Q: What does LDA give for B2NP (space group P-6m2)?
A: The conduction-band effective mass is 0.08 m₀.

Task: estimate the r2SCAN result for silica (SiO2) (space group Cc, #9) (-2.4% strain applied along the [010] axis).
Answer: conduction-band effective mass 0.54 m₀
Experimentally, SiO2 (amorphous) has an electron mass of 0.5 m_e (film, tunnelling effective mass, thermally grown thin oxide, Fowler-Nordheim tunnelling).

Task: estimate the r2SCAN+rVV10 result for CdH2O2 (space group P-3m1) (+4.5% uniaxial strain along [11-20], other dimensions held).
Answer: conduction-band effective mass 0.33 m₀

Task: estimate the MS2 result for GaInP2 (space group P-4m2, #115).
Answer: conduction-band effective mass 0.11 m₀
As measured, GaInP2 (alloy, F-43m) has an electron mass of 0.092 m_e (film, optically detected cyclotron resonance).

Q: What does PBEsol give for CaTi2SnO6 (space group Fm-3m)?
A: The conduction-band effective mass is 0.58 m₀.

Task: estimate the PBE+D3 result for BaGaLiP2 (space group I-4m2, #119) (under uniaxial strain of +2% in the [001] direction, other dimensions fixed).
Answer: conduction-band effective mass 0.34 m₀

Q: What does PBE+D3(BJ) give for I4S2Sb4SeTe (space group Pm, #6) (sheared by +2.4% between the [010] and [100] axes)?
A: The conduction-band effective mass is 0.31 m₀.

Q: What does PBE give for NaYOS (space group Pmm2)?
A: The conduction-band effective mass is 0.46 m₀.

Q: What does PBE give for Al3As2P (space group Imm2, #44) (remark: doubtful)?
A: The conduction-band effective mass is 0.32 m₀.

Q: What does r2SCAN+rVV10 give for Cd3SeTe2 (space group Imm2, #44) ((010) in-plane biaxial strain of +1.5%, no out-of-plane cell relaxation)?
A: The conduction-band effective mass is 0.08 m₀.

Task: estimate the WC result for calcite calcium carbonate (sheared by +1.5% between the [1-100] and [0001] axes) (remark: doubtful).
Answer: conduction-band effective mass 2.13 m₀

Q: What does r2SCAN give for O6PbSrTi2 (space group P4/mmm, #123) (remark: doubtful)?
A: The conduction-band effective mass is 0.67 m₀.

Q: What does vdW-DF-cx give for Cd2SeTe (space group Cm, #8)?
A: The conduction-band effective mass is 0.06 m₀.

Task: estimate the PBEsol result for Be3ZnS2Se2 (space group R3m).
Answer: conduction-band effective mass 0.37 m₀

Q: What does rev-vdW-DF2 give for WMo3Se2Te6 (space group P3m1) (remark: doubtful)?
A: The conduction-band effective mass is 0.52 m₀.

Q: What does SCAN give for CaO2Sr (space group R-3m, #166)?
A: The conduction-band effective mass is 0.55 m₀.

Q: What does PBEsol give for AsO3Tl3 (space group R3m, #160)?
A: The conduction-band effective mass is 0.58 m₀.

Q: What does PBEsol give for copper indium oxide (CuInO2) (space group R-3m, #166) (constrained to the CuRhO2 lattice)?
A: The conduction-band effective mass is 0.54 m₀.

Q: What does PBEsol give for CdPbSSe (space group R3m, #160) (+1.5% (11-20) biaxial strain)?
A: The conduction-band effective mass is 0.21 m₀.

Task: estimate the WC result for cubic perovskite strontium zirconate (7.5 GPa).
Answer: conduction-band effective mass 0.48 m₀

Q: What does PBEsol give for GeN2Sn (space group Ima2, #46) (+1.5% (001) biaxial strain)?
A: The conduction-band effective mass is 0.26 m₀.

Task: estimate the PBE result for CdPbS2 (space group P3m1, #156).
Answer: conduction-band effective mass 0.42 m₀

Task: estimate the mBJ result for Ga2SeS (space group P63mc) (+2% uniaxial strain along [1-100], other dimensions held).
Answer: conduction-band effective mass 0.54 m₀

Task: estimate the r2SCAN result for GeN8Si5 (space group Cc, #9) ((001) in-plane biaxial strain of +2%, no out-of-plane cell relaxation).
Answer: conduction-band effective mass 0.46 m₀